Q: What does hybrid DFT (HSE06) give for Al5Pt2Ti (I4/mmm, no. 139)?
A: The average volume per atom is 15.1 Å^3/atom.

Q: What does MACE-MPA-0 (machine-learned potential) give for calcium pyroniobate (Ca2Nb2O7) (C2/m, no. 12) ((001)-plane biaxial strain: -2%)?
A: The average volume per atom is 16.4 Å^3/atom.
In experiments on unstrained Ca2Nb2O7 (Pna21), the volume is 12.73 Å³/atom (293 K, diffraction).

Task: estimate the DFT (PBEsol) result for Ba2FeO6Sr (Fm-3m, no. 225).
Answer: average volume per atom 14.6 Å^3/atom

Task: estimate the MACE-MPA-0+D3(BJ) (machine-learned potential) result for PtS6Se2Zr3 (P3m1, no. 156) ((0001)-plane biaxial strain: -3%).
Answer: average volume per atom 21.0 Å^3/atom

Q: What does PET-OMAD-S (machine-learned potential) give for ordered Si1.5Ge0.5C (C222, no. 21) (at a pressure of 9 GPa)?
A: The average volume per atom is 12.6 Å^3/atom.

Task: estimate the r²SCAN+D3(BJ) result for BrIrO (Pmmn, no. 59).
Answer: average volume per atom 18.0 Å^3/atom

Task: estimate the DFT (PBEsol) result for Cu2O5Sr3 (Cmmm, no. 65).
Answer: average volume per atom 13.6 Å^3/atom

Task: estimate the BLYP result for Pd2BiTe (P-6m2).
Answer: average volume per atom 24.6 Å^3/atom

Q: What does r²SCAN+D3(BJ) give for tetragonal CHN (I4mm, no. 107) (at a pressure of 1 GPa)?
A: The average volume per atom is 11.6 Å^3/atom.

Q: What does DFT (PBEsol) give for Fe6Ge6Mn (P6/mmm, no. 191)?
A: The average volume per atom is 12.9 Å^3/atom.

Task: estimate the DFT (r2SCAN) result for hexagonal InNi2.
Answer: average volume per atom 13.6 Å^3/atom
As measured, InNi2 (P63/mmc) has a volume of 12.97 Å³/atom (diffraction).

Q: What does AM05 give for bcc molybdenum ((111)-plane biaxial strain: -0.75%)?
A: The average volume per atom is 15.2 Å^3/atom.
As measured, unstrained Mo (Im-3m) has a volume of 15.58 Å³/atom (diffraction).